{"compound": "HgZnSb", "space_group": "No. 129", "method": "PET-OMAD-S (machine-learned potential)", "remark": "doubtful: it relaxed to a cell whose proportions differ from the given one's by over 8%", "lowest optical-branch frequency at the BZ center (negative for an imaginary mode) [cm⁻¹]": 26.27}
{"compound": "HfTi3Si2Ge2", "space_group": "No. 47", "method": "PET-OMat-S (machine-learned potential)", "atomic volume [Å3/atom]": 16.3}
{"compound": "ordered Cd0.5Zn0.5S", "space_group": "No. 186", "system": "(10-10) plane strained biaxially by +2%", "method": "DFT (PBEsol)", "remark": "doubtful", "ε(0)": 9.9}
{"compound": "ordered Si0.5Ge0.5", "space_group": "No. 40", "system": "[001]–[010] shear strain: +3%", "method": "DFT (PBE)", "remark": "without LO-TO splitting", "ω_max(Γ) [cm⁻¹]": 462, "experiment": "Si0.5Ge0.5 (diamond-type random alloy, Fd-3m): highest zone-centre phonon = 490 cm⁻¹ (film, 300 K, Raman scattering)"}
{"compound": "hawleyite (cadmium sulfide)", "system": "(001) plane strained biaxially by +2%", "method": "Stillinger-Weber (force field)", "atomic volume [Å3/atom]": 25.5, "experiment": "unstrained CdS (F-43m): volume = 24.81 Å³/atom (diffraction)"}
{"compound": "Ga2Ge2Te5", "space_group": "No. 164", "method": "DFT-LDA", "calculated band-gap energy [eV]": 0.00}
{"compound": "yttrium tantalate", "space_group": "No. 115", "system": "under 9 GPa pressure", "method": "DFT (PBE)", "relative change in volume ΔV/V0 [%]": -4.751}
{"compound": "Th2CeO6", "space_group": "No. 71", "system": "+0.8% strain applied along the [001] axis", "method": "DFT (r2SCAN)", "remark": "doubtful", "conduction-band effective mass [m₀]": 6.80}
{"compound": "platinum dialuminide", "space_group": "No. 139", "method": "DFT (PBE)", "bulk modulus B [GPa]": 146}
{"compound": "scandium nitride", "space_group": "No. 225", "system": "with the lattice vectors of TiN", "method": "PET-OMat-S (machine-learned potential)", "polycrystalline shear modulus in the Voigt-Reuss-Hill approximation [GPa]": 233.8, "Hill-averaged Young's modulus [GPa]": 584.2, "single-crystal elastic constant C11 [GPa]": 828.6, "single-crystal elastic constant C12 [GPa]": 167.6, "single-crystal elastic constant C44 [GPa]": 185.0, "ν_VRH": 0.249}
{"compound": "RbNaO", "space_group": "No. 129", "system": "under 6 GPa pressure", "method": "DFT (r2SCAN)", "calculated band-gap energy [eV]": 2.22}
{"compound": "SnGeN2", "space_group": "Ima2", "method": "PW91", "atomic volume [Å3/atom]": 14.7}
{"compound": "ordered Sn0.5Ge0.5O2", "space_group": "No. 31", "system": "-2% strain applied along the [100] axis", "method": "PBE0@PBE", "calculated band-gap energy [eV]": 3.67}
{"compound": "aluminum niobate", "space_group": "No. 65", "system": "+3% strain applied along the [001] axis", "method": "DFT (PBE)", "E_strained − E_unstrained [meV per atom]": 10.71, "uniaxial normal stress (compression negative) [GPa]": 10.72}
{"compound": "PtAgCuAl", "space_group": "No. 47", "method": "DFT (r2SCAN)", "remark": "doubtful: it includes the strain energy of another functional's geometry", "E_f [eV per atom]": -0.36}
{"compound": "TiNb", "space_group": "No. 65", "method": "DFT-LDA", "lowest optical-branch frequency at the BZ center (negative for an imaginary mode) [cm⁻¹]": 83.97}
{"compound": "InBAl2As4", "space_group": "No. 6", "method": "PET-OMat-S+D3(BJ) (machine-learned potential)", "remark": "without LO-TO splitting", "ω_max(Γ) [cm⁻¹]": 564}
{"compound": "8H-zinc sulfide", "system": "(0001) plane strained biaxially by -1.6%", "method": "PET-OMAD-S (machine-learned potential)", "atomic volume [Å3/atom]": 18.8, "experiment": "unstrained ZnS (8-layer polytype, P63mc): volume = 19.71 Å³/atom (diffraction)"}
{"compound": "LaYAl2O6", "space_group": "R32", "system": "+2.4% uniaxial strain along [11-20]", "method": "DFT (PBEsol)", "remark": "doubtful: the cells may differ in a second way, such as a distortion that only some of them made, so their differences needn't come from the stated change", "direction-averaged hole mass mh (harmonic mean) [m₀]": 1.042, "E_strained − E_unstrained [meV per atom]": 4.586}
{"compound": "AuCd-type MoPt", "method": "DFT (PBEsol)", "electronic density of states near the Fermi level (within about 0.2 eV) [states/eV per atom]": 0.717, "⟨vF⟩ [10⁵ m/s]": 3.783, "Drude plasma energy ħω_p averaged over directions [eV]": 5.113, "⟨ρλ⟩ (orientational average) [10⁻¹⁶ Ω m²]": 9.078}
{"compound": "In3P2As", "space_group": "No. 44", "method": "DFT-LDA", "lowest optical-branch frequency at the BZ center (negative for an imaginary mode) [cm⁻¹]": 57.12}
{"compound": "rock-salt InSe", "space_group": "Fm-3m", "method": "PBE+D3(BJ)", "E_f [eV per atom]": -0.45, "experiment": "InSe (R3m): formation enthalpy = -118 kJ/mol (at 298 K)"}
{"compound": "Tb2CoGa8", "space_group": "No. 123", "method": "DFT (PBE)", "atomic volume [Å3/atom]": 18.3}
{"compound": "Cu2CdSiSe4", "space_group": "No. 82", "system": "+2.4% biaxial strain in (001), no Poisson relaxation", "method": "DFT (PBEsol)", "remark": "doubtful: the gap is so narrow that the bands may be inverted", "direction-averaged hole mass mh (harmonic mean) [m₀]": 0.127}
{"compound": "Mg2Si", "space_group": "Fm-3m", "method": "MACE-MPA-0 (machine-learned potential)", "lowest optical-branch frequency at the BZ center (negative for an imaginary mode) [cm⁻¹]": 215.2}
{"compound": "B1-molybdenum mononitride", "space_group": "No. 225", "method": "DFT (PBE)", "atomic volume [Å3/atom]": 10.2, "experiment": "MoN (P63mc): volume = 10.01 Å³/atom (diffraction)"}
{"compound": "lanthanum lutetium oxide", "space_group": "No. 156", "system": "(0001) plane strained biaxially by +2.4%", "method": "DFT (PBE)", "remark": "doubtful", "longest La bond length in the first coordination shell [Å]": 2.640}
{"compound": "Cu6SnGe", "space_group": "Pmm2", "system": "+1% uniaxial strain along [001]", "method": "DFT (PBE)", "cell length a [Å]": 4.273, "unit-cell edge length b [Å]": 5.509, "unit-cell edge length c [Å]": 4.716, "calculated density [g/cc]": 8.565, "average nearest-neighbor distance ⟨dNN⟩ [Å]": 2.629, "min. Cu–1NN distance [Å]": 2.606}
{"compound": "ordered Ge0.5Si0.5O2", "space_group": "No. 109", "method": "DFT (PBE)", "calculated density [g/cc]": 5.127, "average nearest-neighbor distance ⟨dNN⟩ [Å]": 1.798, "cell length a [Å]": 6.173, "unit-cell edge length c [Å]": 5.600, "average nearest-neighbor distance at the 6-coordinate Ge site [Å]": 1.896}
{"compound": "Na2LiClBr2", "space_group": "P3m1", "system": "-2% biaxial strain in the (0001) plane", "method": "DFT (PBE)", "calculated band-gap energy [eV]": 4.27}
{"compound": "WMo2", "space_group": "No. 164", "system": "-1.5% strain applied along the [0001] axis", "method": "DFT (PBEsol)", "atomic volume [Å3/atom]": 15.4}
{"compound": "InWO3", "space_group": "No. 221", "system": "+0.75% strain applied along the [001] axis", "method": "PET-OMat-S (machine-learned potential)", "atomic volume [Å3/atom]": 13.5}